Within DFT-r2SCAN, PdCu<sub>2</sub>Te<sub>6</sub> (space group P-31m, #162) (under biaxial strain of +1.5% in the (0001) plane, other dimensions fixed) is found to have a density of electronic states g(E) within roughly 0.2 eV on either side of the Fermi level of 0.511 states/eV per atom, an elastic strain energy of 4.616 meV atom⁻¹ and a mean in-plane stress σ<sub>∥</sub> (positive = tensile) of 2.122 GPa.
C<sub>12</sub>H<sub>14</sub>Cl<sub>4</sub>N<sub>4</sub>O<sub>2</sub>Pt (space group P-1, #2) (under 1.5 GPa pressure) was studied in r2SCAN+D3(BJ), where its length of lattice vector a equals 6.765 Å, its b lattice parameter equals 7.103 Å, its lattice parameter c equals 8.118 Å, its ρ equals 2.589 g/cm3, its mean NN distance equals 1.263 Å and its d<sub>min</sub>(N–first shell) equals 1.010 Å. In experiments on C12H14Cl4N4O2Pt (P-1), a = 6.889, b = 7.707, c = 8.203 Å (single crystal, 173 K, single-crystal X-ray diffraction, on the paper's own axes).
Within AM05, Hf<sub>3</sub>TiC<sub>3</sub>N (space group Amm2, #38) is found to have a density of electronic states g(E) within roughly 0.2 eV on either side of the Fermi level of 0.197 states/eV per atom.
Co3Ga2Al2 (space group R-3m) was studied in DFT-r2SCAN, where its length of lattice vector a equals 3.995 Å, its lattice parameter c equals 19.25 Å, its ρ equals 6.929 g/cm3 and its mean NN distance equals 2.415 Å.
Within PBEsol+DMFT, CuCrTe2 (space group Cm) (remark: not the ground state) is found to have a maximum PM-phase persistent d-shell moment of 3.531 Bohr magnetons and a maximum equal-time d-shell moment of 3.723 Bohr magnetons.
Pt<sub>2</sub>PdFe<sub>3</sub> (space group P3m1, #156) was studied in PBEsol+DMFT, where its maximum PM-phase persistent d-shell moment equals 2.752 Bohr magnetons and its maximum equal-time d-shell moment equals 2.913 Bohr magnetons.
Sn5ZnSe3Te3 (space group P3m1) (on the lattice of Cd5ZnSe3Te3) was studied in DFT-r2SCAN, where its mean NN distance equals 2.774 Å and its average nearest-neighbor distance at the 4-coordinate Sn site equals 2.899 Å.
Within PET-OMat-S (machine-learned potential), SrGe2Te3 (space group Immm) is found to have an E<sub>f</sub> of -0.56 eV/atom.
Within DFT (LDA), Ag<sub>4</sub>Al (space group R-3m, #166) is found to have a density of electronic states g(E) within roughly 0.2 eV on either side of the Fermi level of 0.278 states/eV per atom.
Within DFT-PBEsol, SrPdH<sub>6</sub> (space group R-3m, #166) is found to have a directional harmonic mean hole mass ⟨1/m<sub>h</sub>*⟩⁻¹ of 0.376 m₀, a modulus of rigidity (Hill average) of 25.39 GPa, an isotropic Young's modulus in the Voigt–Reuss–Hill (VRH) scheme of 62.32 GPa, a c<sub>11</sub> of 76.67 GPa and a c<sub>12</sub> of 18.64 GPa.
In<sub>2</sub>Ga<sub>3</sub>P<sub>4</sub>As (space group Cm, #8) (under 6 GPa pressure) was studied in DFT-HSE06, where its calculated band-gap energy equals 1.98 eV.
Within DFT-HSE06, Mg2SiGeP2As2 (space group C2) (C2 order with 67% unlike pairs) is found to have a volume of 22.6 Å³/atom.
NiSb<sub>2</sub>O<sub>6</sub> (space group Cmmm, #65) was studied in DFT-PBEsol, where its magnetic moment per atom equals 0.23 μB per atom.
Fe<sub>5</sub>PtCoNi<sub>3</sub> (space group P4mm, #99) (+1.6% isotropic strain within the (001) plane) was studied in DFT-PBEsol, where its volume equals 11.5 Å³/atom.
Within DFT-HSE06, HgCd<sub>4</sub>S<sub>3</sub>Se<sub>2</sub> (space group Imm2, #44) is found to have a calculated minimum vertical band gap of 1.438 eV.
Ga<sub>4</sub>Al<sub>3</sub>N<sub>2</sub>As<sub>5</sub> (space group Imm2, #44) was studied in PET-OMAD-S (machine-learned potential), where its incompressibility equals 86 GPa.
Ba<sub>3</sub>FeSn<sub>2</sub>O<sub>9</sub> (space group P-3m1, #164) (+0.8% uniaxial strain parallel to [11-20]) was studied in optPBE-vdW, where its volume equals 14.0 Å³/atom.
Within DFT-r2SCAN, Ba<sub>2</sub>LaBiO<sub>6</sub> (space group R-3, #148) (remark: doubtful: the cell is unstable against strain in DFT) is found to have a c<sub>11</sub> of 164.5 GPa, a c<sub>12</sub> of 117.0 GPa, a c<sub>13</sub> of 78.43 GPa, a c<sub>33</sub> of 160.8 GPa and a c<sub>44</sub> of 8.71 GPa.
Within PET-OMat-S (machine-learned potential), beta-Co (-1% uniaxial strain parallel to [001]) is found to have a volume of 10.8 Å³/atom. In experiments on unstrained Co (Fm-3m), the volume is 11.17 Å³/atom (diffraction).
GeF<sub>4</sub> (space group C2/c, #15) was studied in HSE06+D3, where its effective mass of electrons equals 0.73 m₀.
Within PBEsol+DMFT, Y4CoCuS2 (space group Amm2) (+3% biaxial strain in the (001) plane) is found to have a maximum PM-phase persistent d-shell moment of 0.279 Bohr magnetons, a maximum equal-time d-shell moment of 1.473 Bohr magnetons and a quasiparticle mass enhancement of 1.150.
Within DFT-PBEsol, In<sub>3</sub>Al<sub>2</sub>Ga<sub>2</sub>Sb<sub>2</sub>As<sub>5</sub> (space group Cm, #8) is found to have a volume of 26.6 Å³/atom.
Within DFT-PBEsol, NiAlSn (space group F-43m, #216) is found to have a min. optical phonon freq. at Γ (imag. as negative) of 206.6 1/cm.
Within DFT-PBEsol, CaTaNO2 (space group I4/mcm) is found to have a directional harmonic mean hole mass ⟨1/m<sub>h</sub>*⟩⁻¹ of 0.399 m₀.